Computed values

BaMgAg2V2O8 in P-3, W substituting for V, 1 in 6 / r2SCAN+rVV10 / theoretical widest gap near the Fermi level 2.927 eV / theoretical gap between filled and empty levels 0.000 eV
Zn<sub>3</sub>Si<sub>3</sub>WO<sub>12</sub> in R3, Ga-for-Si substitution, 1 of 6 replaced / DD-PBE0 / theoretical widest gap near the Fermi level 4.724 eV / theoretical gap between filled and empty levels 4.724 eV / net spin moment of the cell 1 μB / largest spin moment on one atom 0.653 μB
indium zinc bromide (InZnBr<sub>3</sub>) in P1 / TPSSh / theoretical widest gap near the Fermi level 3.351 eV / theoretical gap between filled and empty levels 3.351 eV
H<sub>2</sub>MnAsO<sub>5</sub> in C2/c, neutral antisite As on the Mn sublattice, 36 atoms per supercell / RS-DDH (remark: not the ground state) / theoretical widest gap near the Fermi level 3.099 eV / theoretical gap between filled and empty levels 3.099 eV / net spin moment of the cell 12 μB / largest spin moment on one atom 3.470 μB
keatite (silicon dioxide) in P4<sub>3</sub>2<sub>1</sub>2, Yb-for-Si substitution (site 1 of 2), 1 of 12 replaced / r²SCAN / theoretical widest gap near the Fermi level 5.548 eV / theoretical gap between filled and empty levels 0.200 eV [observed: undoped SiO2 (hexagonal, P3121): band gap 8.9 eV (direct)]
YBiO<sub>2</sub>F<sub>2</sub> in P-4m2, neutral F-site vacancy, 24 atoms per supercell / GGA-PBEsol / theoretical widest gap near the Fermi level 1.025 eV / theoretical gap between filled and empty levels 0.000 eV
strontium tin fluoride (SrSnF<sub>6</sub>) in Fm-3m, Ga-for-Sn substitution, 1 of 4 replaced / r2SCAN+rVV10 / theoretical widest gap near the Fermi level 6.342 eV / theoretical gap between filled and empty levels 0.000 eV
YAP (yttrium orthoaluminate), Zn-for-Al substitution, 1 of 8 replaced / HISS / theoretical widest gap near the Fermi level 6.854 eV / theoretical gap between filled and empty levels 1.327 eV / net spin moment of the cell 1 μB / largest spin moment on one atom 0.201 μB
PtGeS<sub>2</sub>Se in C2/m, P-for-S substitution (2-fold site), with 12.5% phosphorus / HSE (remark: doubtful) / theoretical widest gap near the Fermi level 0.950 eV
delafossite copper indium oxide in R-3m, Si-for-O substitution, 1 of 26 replaced / HSE / theoretical widest gap near the Fermi level 1.362 eV / theoretical gap between filled and empty levels 1.362 eV / net spin moment of the cell 2 μB / largest spin moment on one atom 0.331 μB
zinc sulphide (ZnS) in P3m1 / HSE / theoretical widest gap near the Fermi level 3.416 eV / theoretical gap between filled and empty levels 3.416 eV [observed: ZnS (phase not stated): band gap 3.54 eV (298 K)]
Ga<sub>2</sub>S<sub>2</sub>Te in I4<sub>1</sub>md, Br-for-Te substitution, 1 of 6 replaced / DFT-LDA / theoretical widest gap near the Fermi level 1.221 eV / theoretical gap between filled and empty levels 0.000 eV
cadmium silicon phosphide (CdSiP<sub>2</sub>) in I-42d, Mn-for-Cd substitution, 1 of 10 replaced / HLE17 / theoretical widest gap near the Fermi level 1.965 eV / theoretical gap between filled and empty levels 1.965 eV [observed: undoped CdSiP2 (I-42d): band gap 2.2 eV]
monocalcium aluminate (CaAl<sub>2</sub>O<sub>4</sub>) in P2<sub>1</sub>/m / HSE / theoretical widest gap near the Fermi level 6.907 eV / theoretical gap between filled and empty levels 6.907 eV
RbGeF<sub>2</sub>Cl in P2<sub>1</sub>/m, O-for-Cl substitution, 1 of 6 replaced / BEEF-vdW / theoretical widest gap near the Fermi level 2.601 eV / theoretical gap between filled and empty levels 0.746 eV
Rb<sub>3</sub>TaS<sub>2</sub>Se<sub>2</sub> in Fmm2 / HLE17 / theoretical widest gap near the Fermi level 2.675 eV / theoretical gap between filled and empty levels 2.675 eV
scandium indium gallium nitride (Sc<sub>4</sub>InGa<sub>2</sub>N<sub>7</sub>) in I4mm, O-for-N substitution (site 5 of 7), with 14.3% oxygen / HSE / theoretical widest gap near the Fermi level 1.468 eV / theoretical gap between filled and empty levels 0.000 eV
In<sub>7</sub>GaSe<sub>7</sub>S in Pm, neutral In-site vacancy (site 2 of 7), 32 atoms per supercell / r2SCAN+D3(BJ) / theoretical widest gap near the Fermi level 0.983 eV / theoretical gap between filled and empty levels 0.000 eV
In2STe2 in Fdd2 / HSEsol / theoretical widest gap near the Fermi level 1.791 eV / theoretical gap between filled and empty levels 1.791 eV
scandium sesquisulfide (Sc<sub>2</sub>S<sub>3</sub>) in Fddd, Co-for-Sc substitution (site 2 of 2), 1 of 16 replaced / HSE / theoretical widest gap near the Fermi level 1.663 eV / theoretical gap between filled and empty levels 1.663 eV [observed: undoped Sc2S3 (Fddd): band gap 2.53 eV (powder, diffuse reflection spectroscopy)]
GeSiN<sub>2</sub>O in Pmm2 / r2SCANh / theoretical widest gap near the Fermi level 5.239 eV / theoretical gap between filled and empty levels 5.239 eV
lithium copper chloride (Li<sub>3</sub>CuCl<sub>4</sub>) in R3m, neutral Cl-site vacancy (site 3 of 4), 32 atoms per supercell / DD-RSH-CAM (remark: doubtful) / theoretical widest gap near the Fermi level 2.856 eV
lanthanum yttrium scandium oxide (LaYSc<sub>2</sub>O<sub>6</sub>) in Pmn2<sub>1</sub> / HISS / theoretical widest gap near the Fermi level 7.061 eV / theoretical gap between filled and empty levels 7.061 eV
lithium silver chloride (LiAg<sub>3</sub>Cl<sub>4</sub>) in I-42m, S-for-Cl substitution, with 6.25% sulfur / GGA-PBEsol (remark: doubtful) / theoretical widest gap near the Fermi level 1.404 eV
Zr<sub>3</sub>S<sub>2</sub>Se<sub>3</sub>Te, neutral Zr-site vacancy (next to 1 S, 4 Se and 1 Te) in a sheet, 27 atoms per supercell / vdW-DF-C09 / theoretical widest gap near the Fermi level 0.932 eV / theoretical gap between filled and empty levels 0.932 eV
Ga<sub>2</sub>AlBN<sub>4</sub> in P-42m / r2SCAN+D4 / theoretical widest gap near the Fermi level 3.468 eV / theoretical gap between filled and empty levels 3.468 eV
SnGe<sub>5</sub>Si<sub>8</sub> in Cm / HSE / theoretical widest gap near the Fermi level 0.762 eV / theoretical gap between filled and empty levels 0.762 eV
magnesium cadmium zinc oxide (Mg<sub>4</sub>CdZn<sub>3</sub>O<sub>8</sub>) in P1, neutral O-site vacancy (site 4 of 8), 32 atoms per supercell / r²SCAN / theoretical widest gap near the Fermi level 2.028 eV / theoretical gap between filled and empty levels 2.028 eV
AsS<sub>2</sub> in P2<sub>1</sub>, Ge-for-S substitution (site 1 of 8), 1 of 16 replaced / DFT-LDA / theoretical widest gap near the Fermi level 0.603 eV / theoretical gap between filled and empty levels 0.603 eV
Ga6AlSb7 in P1 / HSE / theoretical widest gap near the Fermi level 1.025 eV / theoretical gap between filled and empty levels 1.025 eV
namansilite (NaMnSi<sub>2</sub>O<sub>6</sub>), Pt-for-Mn substitution, 1 of 4 replaced / optPBE-vdW (remark: doubtful) / theoretical widest gap near the Fermi level 0.558 eV
Ga<sub>5</sub>Al<sub>3</sub>Te<sub>3</sub>Se<sub>5</sub> in P3m1, In-for-Ga substitution (site 4 of 5), 1 of 15 replaced / DD-r2SCANH / theoretical widest gap near the Fermi level 1.549 eV / theoretical gap between filled and empty levels 1.549 eV